[WC] InAlO3(100) surface (space group C2/m), 12.6 Å thick layer: ionization energy = 6.75 eV
[HSE06@PBE] monoclinic NaOH(010) surface, 8.4 Å thick layer: ionization energy = 5.66 eV
[GGA-PBE] K4BePAs(11-20) surface (space group R3m), 8.5 Å thick layer: ionization energy = 2.72 eV
[DFT-LDA] ordered GeS0.5Se0.5 (space group Pmc21), ultrathin sheet, 2L (remark: doubtful): ionization energy = 4.93 eV; vs experimental value: GeS0.5Se0.5 (alloy, Pnma): ionisation energy = 5.6 eV (XPS)